First-principles data

PBEsol gives LaSF in P4/nmm (+1% biaxial strain in the (001) plane) a directional harmonic mean hole mass ⟨1/mh*⟩⁻¹ of 1.022 m0, a ΔE vs. the undeformed cell of 1.726 meV atom⁻¹ and an average of the two in-plane principal stresses (tension taken as positive) of 1.476 GPa.

r2SCAN gives the Cr-Ag compound CrAg7 in I4/mmm, #139 (remark: not the ground state) a net spin moment of 0.00 Bohr magnetons per atom.

LAK predicts that the vanadium tin oxide V2SnO6 in P-31m, #162 (alternating spin-up and spin-down (0001) planes) has a density of states N(E) averaged over approximately EF ± 0.4 eV of 0.420 states/eV per atom and a highest spin magnetic moment among all atomic sites of 1.006 μ_B.

PET-OMat-S (machine-learned potential) gives the bismuth titanium fluoride BiTiF6 in R-3, #148 (+0.75% axial strain in the [0001] direction) (remark: doubtful: it relaxed to a cell whose proportions differ from the given one's by over 8%) a cell volume per atom of 18.2 Å^3/atom.

HSE06 gives CaMgGe in P-62m a calculated energy gap of 0.32 eV.

AM05 predicts that NaMgAsI6 in P312, #149 (remark: doubtful) has a directional harmonic mean hole mass ⟨1/mh*⟩⁻¹ of 2.084 m0.

HSE06 gives In2Ge2O7 in Fd-3m, #227 (-0.75% (111) biaxial strain) a cell length a of 9.704 angstrom, a mass density of 7.080 g/cm³, a nearest-neighbor distance averaged over all atoms of 1.935 angstrom, a minimum first-shell distance around Ge of 1.866 angstrom, a longest Ge bond length in the first coordination shell of 1.896 angstrom and a lattice strain perpendicular to the (111) planes of 0.861 %.

PBEsol gives Ca4Mg2As2BiSb in Cm, #8 a cell volume per atom of 27.6 Å^3/atom.

HSE06 gives LiLa2AuO2Te2 in P-4m2 an electron effective mass of 2.35 m0.

HSE06 predicts that an ultrathin sheet of ZrSnSSe3 has an ionization potential (IP) of 6.49 eV.

HSE06 predicts that the Sc-Au compound Sc3Au4 in I4/mmm, #139 has a density of states N(E) averaged over approximately EF ± 0.2 eV of 0.546 states/eV per atom.

PBEsol gives W3Si5C8 in P3m1, #156 a cell volume per atom of 11.3 Å^3/atom.

When C2H6Cd (P21/c) at ambient pressure is measured, the volume is 11.16 Å³/atom (150 K, diffraction). PET-OMAD-S+D3(BJ) (machine-learned potential) gives C2H6Cd in P2_1/c, #14 (P = 4 GPa) a cell volume per atom of 7.7 Å^3/atom.

HSE06 gives the yttrium nickel telluride Y5NiTe4 in I4/m, #87 a calculated energy gap of 0.00 eV.

r2SCAN predicts that Ba2Pd3O5 in Cmmm has a cell length a of 4.083 angstrom, a lattice parameter b of 20.66 angstrom, a unit cell dimension c of 3.795 angstrom, a mass density of 6.991 g/cm³, a nearest-neighbor distance averaged over all atoms of 2.177 angstrom and a minimum first-shell distance around O of 2.017 angstrom.

r²SCAN+D3(BJ) predicts that C14H4S12 in P-1, #2 (P = 6 GPa) has a longest C bond length in the first coordination shell of 1.350 angstrom and a (V − V0)/V0 of -19.29 %.

HSE06+D3(BJ) gives BiSb3P4S4 in P1, #1 a calculated min. direct gap of 1.560 eV.

SevenNet-l3i5 (machine-learned potential) gives the Ti-Au-Al compound Ti4AuAl3 in P4/mmm, #123 a C44 of 64.29 GPa, a polycrystalline Poisson's ratio ν (Hill average) of 0.344, a polycrystalline longitudinal sound velocity of 5.262 km s⁻¹, a speed of sound (shear waves, polycrystal) of 2.568 km s⁻¹ and a θD^el of 338.0 K.

PBEsol gives Lu2PN2 in I4/mmm a density of states N(E) averaged over approximately EF ± 0.2 eV of 0.383 states/eV per atom.

r²SCAN+D4 gives C11H13ClN2O in P-1, #2 (remark: doubtful) a directional harmonic mean hole mass ⟨1/mh*⟩⁻¹ of 5.492 m0.

HSE06 gives the magnesium gold indium sulfide Mg2AuInS4 in I-42m, #121 (+1% (001) biaxial strain) a calculated min. direct gap of 2.207 eV, a directional harmonic mean hole mass ⟨1/mh*⟩⁻¹ of 0.560 m0, a ΔE vs. the undeformed cell of 0.774 meV atom⁻¹ and an average of the two in-plane principal stresses (tension taken as positive) of 0.557 GPa.

RPA@r²SCAN gives the magnesium zirconium oxide MgZrO3 in R-3c, #167 an E_f of -3.29 eV atom⁻¹.

PBEsol gives Fe3CoAl4 in P4/mmm a density of states N(E) averaged over approximately EF ± 0.2 eV of 0.891 states/eV per atom, a spin polarisation in the vicinity of the Fermi level of -65.99 %, a highest spin magnetic moment among all atomic sites of 0.718 μ_B, a MAE (positive for easy axis) of -0.009 meV atom⁻¹, a magnetocrystalline anisotropy energy density (positive for an easy axis) of -0.129 MJ/m³ and an orbital moment of the most magnetic element of 0.038 μ_B.

PET-MAD-S 1.6 (machine-learned potential) gives Nb2Zr2CN3 in R-3m, #166 a C44 of 165.9 GPa, a polycrystalline Poisson's ratio ν (Hill average) of 0.271, a polycrystalline longitudinal sound velocity of 7.517 km s⁻¹, a speed of sound (shear waves, polycrystal) of 4.215 km s⁻¹ and a θD^el of 615.4 K.